Calculated properties

compound & space group & system & theory & remark & result & measured \\
\hline
ordered Si0.4375Ge0.5625 & P3m1 & - & DFT-LDA & - & volume 20.7 Å^3/atom & - \\
ordered CdS0.2Se0.8 & I-4 & - & r²SCAN & - & CBM effective mass 0.10 m₀ & - \\
Mg3Sn3Zn2O8 & P4mm & - & MACE-MPA-0 (machine-learned potential) & without LO-TO splitting & highest Γ-point phonon frequency 561 cm⁻¹ & - \\
MgHg2Zn2Se5 & I-4m2 & - & DFT-LDA & - & direction-averaged hole mass mh (harmonic mean) 0.090 m₀ & - \\
Ti3Ge5As & C2 & - & HISS & - & density of states within about 0.2 eV of the Fermi energy 0.258 states/eV per atom & - \\
ordered Mg0.5Zn0.5Te & P-4m2 & -2.25% (001) biaxial strain & r²SCAN & - & volume 30.5 Å^3/atom & - \\
indium monotelluride & R3m & -3% (0001) biaxial strain & rev-vdW-DF2 & without LO-TO splitting & highest Γ-point phonon frequency 204 cm⁻¹ & - \\
1T-hafnium diselenide & - & uniaxially strained by +1.6% along [1-100] & HSE06+D3 & - & calculated band-gap energy 1.16 eV & unstrained HfSe2 (P-3m1): band gap 1.13 eV \\
MnRhPtZn & F-43m & - & r²SCAN & without LO-TO splitting & highest Γ-point phonon frequency 233 cm⁻¹ & - \\
B6AsP3Sb2 & P1 & - & GGA-PBEsol & - & direction-averaged hole mass mh (harmonic mean) 0.270 m₀; Voigt–Reuss–Hill shear modulus 124.5 GPa; E_VRH 288.1 GPa; maximum phonon frequency at Γ (simulation cell) 775.8 cm⁻¹; mixing enthalpy with respect to Imm2 B3As2Sb and Imm2 B3P2Sb 2.853 meV/atom; Poisson's ratio (Hill) 0.157 & - \\
CaPdAu6 & I4/mmm & - & HSE & - & ΔEf -0.32 eV/atom & - \\
Mg2Pt3Si & R-3m & - & GGA-PBEsol & - & bulk modulus 168 GPa & - \\
CaMg3Se4 & Pm-3m & - & WC & - & volume 21.8 Å^3/atom & - \\
Sb2S2Se & R-3m & - & DFT-LDA & - & CBM effective mass 0.18 m₀ & - \\
Ti2TaMoC4 & P2/m & - & PET-OMat-S (machine-learned potential) & - & Voigt–Reuss–Hill shear modulus 187.6 GPa; E_VRH 463.0 GPa; Poisson's ratio (Hill) 0.234; longitudinal wave velocity of the polycrystalline aggregate 8.055 km/s; vt (polycrystal) 4.748 km/s; θD^el 715.5 K & - \\
KMgBi & P4/nmm & P = 4 GPa & DFT-LDA & - & volume 28.0 Å^3/atom & - \\
Sn2SSeTe2 & Pm & - & BEEF-vdW & - & calculated band-gap energy 0.00 eV & - \\
Mg2Pb3S3Se2 & R-3m & - & r²SCAN & - & volume 24.1 Å^3/atom & - \\
FeCoSnSi3 & C2 & - & r²SCAN & - & density of states within about 0.4 eV of the Fermi energy 0.578 states/eV per atom; maximum phonon frequency at Γ (simulation cell) 366.7 cm⁻¹; mixing enthalpy with respect to I422 FeCoSn4 and I422 FeCoSi4 154.6 meV/atom & - \\
ordered PbSnSe0.5S0.5Te & P2/m & - & PET-OMat-S (machine-learned potential) & - & ΔEf -0.40 eV/atom & - \\
Fr2BaCl4 & I4/mmm & cell parameters taken from Fr2PbCl4 & GGA-PBEsol & - & calculated lowest direct band-gap energy E_dir 4.506 eV & - \\
ordered MgSi0.5Ge0.5O3 & C2/m & - & GGA-PBEsol & - & volume 8.7 Å^3/atom & - \\
SnZr3STe7 & P3m1 & -1.2% (0001) biaxial strain & r²SCAN+rVV10 & without LO-TO splitting & highest Γ-point phonon frequency 276 cm⁻¹ & - \\
lanthanum tantalate & I4_1/a & - & HSE & - & volume 14.1 Å^3/atom & LaTaO4 (Cmc21): volume 13.72 Å³/atom (diffraction) \\